{"formula": "CdMnSSe", "sg": "R3m", "case": "-2% biaxial strain in the (0001) plane", "xc": "SevenNet-0 (machine-learned potential)", "volume [Å³ per atom]": 20.2}
{"formula": "CePd₂Si₂", "sg": "I4/mmm", "xc": "PBEsol", "volume [Å³ per atom]": 17.1}
{"formula": "FeP", "sg": "F4̄3m", "xc": "LDA", "volume [Å³ per atom]": 14.4, "experiment": "FeP (Pna21): volume 11.65 Å³/atom (diffraction)"}
{"formula": "alpha-Rh₂As", "xc": "MS2", "volume [Å³ per atom]": 15.3}
{"formula": "Ge₂ZrHfO₆", "sg": "Pmm2", "xc": "SevenNet-l3i5 (machine-learned potential)", "volume [Å³ per atom]": 14.4}
{"formula": "Mn₂FePd₃", "sg": "Cmmm", "xc": "LDA", "remark": "doubtful", "volume [Å³ per atom]": 12.8}
{"formula": "Mo3RuNi2Si3", "sg": "P3m1", "xc": "SevenNet-l3i5 (machine-learned potential)", "volume [Å³ per atom]": 15.0}
{"formula": "WTiO4", "sg": "Pmn21", "case": "-1% biaxial strain in the (001) plane", "xc": "PBEsol", "volume [Å³ per atom]": 10.7}
{"formula": "rutile HfO₂", "xc": "LDA", "volume [Å³ per atom]": 12.1, "experiment": "HfO2 (P21/c): volume 11.53 Å³/atom (diffraction)"}
{"formula": "Heusler Ni₂CuSn", "xc": "PBE", "volume [Å³ per atom]": 13.4, "experiment": "volume 13.05 Å³/atom (diffraction)"}
{"formula": "tetragonal WO₃", "sg": "P4/nmm", "xc": "PBE", "volume [Å³ per atom]": 14.3, "experiment": "volume 13.83 Å³/atom (diffraction)"}
{"formula": "DyFeCo₄", "sg": "P6̄m2", "xc": "PBEsol", "volume [Å³ per atom]": 13.1}
{"formula": "orthorhombic WSnO₄", "case": "-1.2% biaxial strain in the (010) plane", "xc": "CHGNet 0.3.0 (machine-learned potential)", "volume [Å³ per atom]": 14.2, "experiment": "unstrained WSnO4 (Pnna): volume 13.65 Å³/atom (diffraction)"}
{"formula": "Co", "sg": "Fm3̄m", "xc": "vdW-DF", "volume [Å³ per atom]": 11.4, "experiment": "volume 11.13 Å³/atom (291 K, diffraction)"}
{"formula": "Sc3NTe3", "sg": "P-62m", "xc": "PBE", "volume [Å³ per atom]": 25.1}
{"formula": "La₂Au₄AgPb", "sg": "R3̄m", "case": "-2% biaxial strain in the (10-10) plane", "xc": "PET-MAD-S 1.6 (machine-learned potential)", "volume [Å³ per atom]": 23.3}
{"formula": "Hf₂Ti₃N₅", "sg": "R3̄m", "xc": "PET-OMat-S (machine-learned potential)", "volume [Å³ per atom]": 10.5}
{"formula": "PbTiO₄", "sg": "Cmmm", "xc": "LDA", "volume [Å³ per atom]": 11.9}
{"formula": "AlInO₃", "sg": "P6₃/mmc", "xc": "PBE", "volume [Å³ per atom]": 11.3}
{"formula": "CoCu₃", "sg": "P6̄m2", "xc": "PBEsol", "volume [Å³ per atom]": 11.1}
{"formula": "Cs2Pt3S2Se2", "sg": "Fmm2", "case": "+1% biaxial strain in the (001) plane", "xc": "PET-OMAD-S+D3(BJ) (machine-learned potential)", "volume [Å³ per atom]": 25.3}
{"formula": "SrSnN₂", "sg": "P4/nmm", "case": "at 20 GPa", "xc": "SevenNet-l3i5 (machine-learned potential)", "volume [Å³ per atom]": 14.5}
{"formula": "Cs₂ZnSeSO₆", "sg": "R3̄m", "case": "R-3m order with 100% unlike pairs", "xc": "PBE+D3(BJ)", "volume [Å³ per atom]": 17.7}
{"formula": "InBN2", "sg": "P-62m", "xc": "LDA", "volume [Å³ per atom]": 11.9}
{"formula": "Sn₂SeTe", "sg": "P4/mmm", "xc": "MACE-MPA-0 (machine-learned potential)", "volume [Å³ per atom]": 30.3}
{"formula": "AuAlCr₄S₈", "sg": "F4̄3m", "case": "no spin", "xc": "PBE", "volume [Å³ per atom]": 17.2}
{"formula": "Tl₃Br₂I", "sg": "P6̄m2", "case": "+1% uniaxial strain along [0001]", "xc": "PBEsol", "volume [Å³ per atom]": 36.6}
{"formula": "Ga₂Al₃P₄As", "sg": "R3m", "xc": "GFN1-xTB (tight binding)", "volume [Å³ per atom]": 21.9}
{"formula": "SiGe", "sg": "R-3m", "case": "-1% biaxial strain in the (0001) plane", "xc": "PET-MAD-S 1.6 (machine-learned potential)", "volume [Å³ per atom]": 21.1}
{"formula": "Mn₃Co₃Al₂N₂", "sg": "Pmmm", "xc": "PBEsol", "volume [Å³ per atom]": 10.1}
{"formula": "Pd₅TlAs", "sg": "P4/mmm", "case": "+1% uniaxial strain along [100]", "xc": "PET-OMat-S (machine-learned potential)", "volume [Å³ per atom]": 17.0}
{"formula": "L12 AuCu3", "sg": "Pm-3m", "case": "at 12 GPa", "xc": "PBE", "volume [Å³ per atom]": 12.6, "experiment": "AuCu3 (Pm-3m) at ambient pressure: volume 13.08 Å³/atom (diffraction)"}